Computed values

DFT (PBEsol) gives In4As2PSb (I-4) (+1% biaxial strain in the (001) plane) a strain-induced change in total energy of 1.203 meV atom⁻¹ and a mean biaxial stress (tension positive) of 0.669 GPa.
r2SCAN meta-GGA gives BiInO3 (R3c) an atomic volume of 14.5 Å3/atom. In experiments on BiInO3 (Pna21), the volume is 13.99 Å³/atom (diffraction).
RS-DDH predicts that BeNaAgSiSe4 (I-4) (-2.4% axial strain along [110] at fixed cross-section) has a calculated E_g of 2.85 eV.
r2SCAN meta-GGA gives WSi2C3 (P3m1) a lattice constant a of 3.095 Å, a unit-cell parameter c of 8.089 Å, a crystal density of 6.830 g/cm3 and an average distance from each atom to its closest neighbor of 1.910 Å.
DFT (PBEsol) predicts that Ti2NP (R3m) (on the lattice of Ti2NAs) has a near-Fermi-level density of states (DOS, window half-width ≈ 0.2 eV) of 0.158 states/eV per atom, an avg. Fermi velocity v_F of 3.664 10⁵ m/s, a Drude plasma energy ħω_p averaged over directions of 2.012 eV, an in-plane Drude plasma frequency of 2.017 eV, a ħω_p,c of 2.001 eV and a product of resistivity and electron mean free path, averaged over directions of 48.62 10⁻¹⁶ Ω m².
AM05 predicts that VNbSiGe (Pmm2) (keeping the TiNbSiGe lattice) has a near-Fermi-level density of states (DOS, window half-width ≈ 0.2 eV) of 0.724 states/eV per atom and an avg. Fermi velocity v_F of 4.500 10⁵ m/s.
HSE06 hybrid DFT predicts that Ni2In2Ge (P-3m1) has a near-Fermi-level density of states (DOS, window half-width ≈ 0.2 eV) of 0.249 states/eV per atom.
DFT (PBEsol) gives ScTl2InCl6 (R3) (+3% [1-100] uniaxial strain) a unit-cell parameter c of 18.23 Å, a crystal density of 4.270 g/cm3, an average distance from each atom to its closest neighbor of 2.664 Å, a smallest first-neighbour distance of thallium of 3.126 Å, a longest center-to-vertex distance in the Tl coordination polyhedron of 3.328 Å and a ⟨ε_⊥⟩ of -1.651 %.